CuAu-ordered Ga$_2$PAs, -0.5% axial strain in the [001] direction by PBE+D3(BJ) => theoretical bandgap energy 1.0 eV [experimental value: unstrained Ga2PAs (alloy, F-43m): band gap = 2.0 eV (300 K)]
TiSnS$_2$Se$_2$ (P3m1, #156), under biaxial strain of -3% in the (0001) plane by PBE0 (remark: doubtful: the step to a band edge, which was taken from another method's bands, may not hold here) => theoretical bandgap energy 1.0 eV
CdGeO$_2$ (Pnma, #62) by HSE06@PBE => theoretical bandgap energy 2.6 eV
In$_4$GaAs$_3$Sb$_2$ (Cm, #8) by LDA => theoretical bandgap energy 0.0 eV
HfGe3O8 (Amm2) by PBEsol => theoretical bandgap energy 1.8 eV
yttrium scandium gallium nitride (YScGaN$_3$) (Imm2, #44) by HSE03 => theoretical bandgap energy 1.8 eV
defect chalcopyrite CdIn2Se4 (I-4) by PBE0 => theoretical bandgap energy 2.3 eV [experimental value: band gap = 1.3 eV (β, indirect, absorption edge)]
thallium gallium selenide (TlGaSe$_2$), 2D form by r2SCAN+D3(BJ) => theoretical bandgap energy 1.2 eV
Sc6TiTe2 (P-62m) by HSE06 (remark: doubtful: the step to a band edge, which was taken from another method's bands, may not hold here) => theoretical bandgap energy 0.0 eV
zinc cadmium tin oxide (ZnCdSn$_4$O$_6$) (Cm, #8) by PBEsol => theoretical bandgap energy 1.0 eV
gallium nitride (GaN) (P6$_3$/mmc, #194) by HSE06@PBE => theoretical bandgap energy 2.3 eV [experimental value: GaN (hexagonal, P63mc): band gap = 3.4 eV]
gold bromide (AuBr), 2D form, uniaxially strained in-plane by +6%, normal to a shortest lattice vector by WC => theoretical bandgap energy 2.0 eV
Ge$_3$Si (P-6m2, #187) by TPSS => theoretical bandgap energy 0.3 eV
MoReS$_3$Se (Pmm2, #25), +1.6% axial strain along [010] at fixed cross-section by optB88-vdW => theoretical bandgap energy 0.0 eV
molybdenum tungsten oxide (MoWO$_6$) (Amm2, #38), under biaxial strain of +0.8% in the (001) plane by HSE06@PBE => theoretical bandgap energy 2.9 eV
rhenium nickel phosphide (ReNiP) (Pnma, #62) by PBE => theoretical bandgap energy 0.0 eV